[r²SCAN] Fr2AsOF5 (I4mm): V/N = 21.8 Å³ per atom
[r²SCAN] Cd2Hg2Se3S (C2): mean Se–neighbor distance (4 nearest neighbors) = 2.663 Å, mean S–neighbor distance (4 nearest neighbors) = 2.566 Å
[DFT-LDA] Rb2Po (I4/mmm): V/N = 51.0 Å³ per atom
[GGA-PBEsol] CaAg2Te2 (P-3m1): calculated lowest direct band-gap energy E_dir = 0.905 eV
[BLYP] scheelite LuNbO4 (I41/a): heat of formation = -3.32 eV per atom
[SOGGA11] LaPbSbO6 (P312), +2% biaxial strain in the (11-20) plane, other dimensions held: ⟨ε∞⟩ = 4.002, isotropically averaged refractive index n(λ → ∞) = 2.000
[r²SCAN] PtLi2In (P4/mmm), on the lattice of PtAu2In: electrical resistivity at 300 K = 15.9 μΩ·cm
[GGA-PBEsol] BaO2 (Immm) (remark: without LO-TO splitting): highest optical phonon frequency at Γ = 880 cm-1 [experiment: BaO2 (I4/mmm): highest zone-centre phonon = 843 cm⁻¹ (powder, Raman)]
[GGA-PBEsol] Hf4CuGa (I422): softest optical mode frequency at q = 0 (negative if unstable) = 79.61 cm-1
[BEEF-vdW] MgTi2Ta (Cmmm): V/N = 18.7 Å³ per atom
[HISS] Cr2Ta2C3 (C2/m) (remark: without LO-TO splitting): highest optical phonon frequency at Γ = 782 cm-1
[GGA-PBEsol] Ra2SrHf2O7 (I4/mmm): heat of formation = -3.21 eV per atom
[r²SCAN] ordered Cd0.5Zn0.5Se (P-4m2), -1% biaxial strain in the (001) plane: calculated lowest direct band-gap energy E_dir = 1.285 eV [experiment: unstrained Cd0.5Zn0.5Se (alloy, F-43m): band gap = 2.1 eV (experimental value quoted from Adachi's 2009 compilation)]
[HSE] ordered Cs2Se0.5S2.5 (Cm), on the lattice of Fr4SeS5: calculated VBM–CBM gap = 2.29 eV
[GFN1-xTB (tight binding)] Ge2Si (I41/amd), -1% biaxial strain in the (110) plane: elastic strain energy = 1.669 meV atom⁻¹, mean in-plane normal stress in the tension-positive convention = -1.142 GPa
[SevenNet-l3i5 (machine-learned potential)] CaMgHgF6 (Imm2): softest optical mode frequency at q = 0 (negative if unstable) = -60.11 cm-1
[r²SCAN] In2Ga2SSe3 (R3m) (remark: doubtful: it includes the strain energy of another functional's geometry): heat of formation = -0.65 eV per atom
[GGA-PBEsol] SrCO3 (R3m): V/N = 12.6 Å³ per atom [experiment: SrCO3 (Pnma): volume = 12.95 Å³/atom (diffraction)]
[r2SCAN+D4] AuAlS2 (P63/mmc): electron band mass = 0.31 m_e
[r²SCAN] SnSi5 (P2/m): elastic Debye temperature θD = 497.5 K
[r²SCAN] TaGa2 (P4/mmm): V/N = 20.3 Å³ per atom
[PET-MAD-S 1.6 (machine-learned potential)] BaAuIn3 (I4mm), -1% biaxial strain in the (110) plane: softest optical mode frequency at q = 0 (negative if unstable) = 47.64 cm-1
[AM05] PdNi4 (I4/m): net magnetization = 0.59 μB/atom
[TASK] NaBa2AgBr6 (R3) (remark: doubtful): hole effective mass mh* harmonically averaged over directions = 3.691 m_e